DFT results

SrGeCO (P3m1) by r2SCAN+rVV10 → volume 18.9 Å³/atom
TiNbCP (R3m) by PET-OMat-S (machine-learned potential) → volume 13.4 Å³/atom
L11 NiCu (R-3m) by LDA → volume 10.3 Å³/atom
Ti3Nb3Al2C4 (P-3m1), (0001) biaxial strain, ε = +1% by r2SCAN → volume 13.3 Å³/atom
GePbCSn (P3m1) by LDA → volume 22.5 Å³/atom
RuAg (P-6m2) by PBE → volume 15.8 Å³/atom
Hg2TeS (Cm) by r2SCAN (remark: doubtful) → volume 30.6 Å³/atom
NiAl2 (P-3m1) by MS2 → volume 13.4 Å³/atom
Ni3Zn2Ga (P4/mmm) by PBEsol → volume 11.7 Å³/atom
Nb3SnS8 (Imm2) by r2SCAN+D3(BJ)-ATM → volume 20.7 Å³/atom
Cu2ZnTiS4 (I-42m) by r2SCAN → volume 18.8 Å³/atom
argutite (GeO2), relaxed from the rutile structure by rigid-ion Morse (force field) → volume 9.4 Å³/atom [experimental value: volume = 9.22 Å³/atom (diffraction)]
Al2B4N5P (Cm), pressurized to 1.5 GPa by rVV10 → volume 11.9 Å³/atom
B1 LuSe by PBEsol → volume 21.3 Å³/atom [experimental value: volume = 21.67 Å³/atom (diffraction)]
MoPt2Si3 (Pmc21) by PET-OMAD-S (machine-learned potential) → volume 14.5 Å³/atom [experimental value: volume = 14.57 Å³/atom (293 K, diffraction)]
ZrNi6Si6 (P6/mmm), +1.5% [0001] uniaxial strain by GFN1-xTB (tight binding) → volume 14.3 Å³/atom
MgPbS2 (P-4m2) by TPSS → volume 29.1 Å³/atom
hexagonal La2O3 (P-3m1) by PBEsol → volume 16.1 Å³/atom [experimental value: La2O3 (Ia-3): volume = 18.62 Å³/atom (diffraction)]
Ga3PAs2 (Cc), (010) biaxial strain, ε = +2.25% by LDA → volume 22.2 Å³/atom
B2 NiAl (Pm-3m) by TPSS → volume 11.8 Å³/atom [experimental value: volume = 11.96 Å³/atom (diffraction)]
Ga2Al2SbPAs2 (Aem2), (010) biaxial strain, ε = -3% by PBEsol → volume 22.6 Å³/atom
MgNi2O3 (P-3m1), -3% biaxial strain in the (0001) plane by PET-OMat-S (machine-learned potential) → volume 9.1 Å³/atom
chalcopyrite AgInS2 by LDA → volume 23.4 Å³/atom [experimental value: volume = 24.16 Å³/atom (diffraction)]
Ge2InGaTe5 (P3m1) by rev-vdW-DF2 → volume 28.2 Å³/atom